We ran hybrid DFT (HSE06) on ordered TiSi₀.₅Ge₀.₅ (Pm, No. 6) and found that its calculated band gap is 0.00 eV. When ordered Mg₀.₅Zn₀.₅O (P3m1, No. 156) is calculated with r2SCAN0, the calculated band gap is 4.35 eV. Experimentally, Mg0.5Zn0.5O (alloy, P63mc) has a band gap of 4.5 eV (film).